According to SCAN, SrAuSi<sub>3</sub> (I4mm) has a formation energy of -0.45 eV/atom. At the r²SCAN level, zinc aluminate spinel (Fd-3m) shows a high-frequency dielectric constant of 3.22. According to vdW-DF-cx, Reuss's bound, as under hydrostatic pressure, calcite-type manganese carbonate has a bulk modulus K of 100 GPa. When it is measured, the bulk modulus is 108 GPa (compression equation of state). At the G0W0@HSE06 level, monoclinic sodium antimony disulfide (C2/c) (r2SCAN-optimized structure) shows a theoretical E<sub>g</sub> (direct) of 2.14 eV. When NaSbS2 (alloy, Fm-3m) is measured, the smallest direct gap is 2.0 eV (film, optical absorption).